With GFN1-xTB (tight binding), we obtain for rhombohedral ordered PbS₀.₂₅Se₀.₅Te₀.₂₅ (R3m) a V/N of 26.3 Å^3/atom.
Calculations on 1T-MoTe₂ with BEEF-vdW yield a V/N of 27.0 Å^3/atom. In the lab, MoTe2 (P63/mmc) shows a volume of 24.96 Å³/atom (diffraction).
Calculations on 1T-SnSe₂ (at 1 GPa) with DFT (LDA) yield a V/N of 23.8 Å^3/atom. Experiment gives SnSe2 (P-3m1) at ambient pressure a volume of 25.74 Å³/atom (diffraction).
Calculations on orthorhombic FrCsRhF₅ (Pmmm) with rMS-RPBEl yield a V/N of 25.0 Å^3/atom.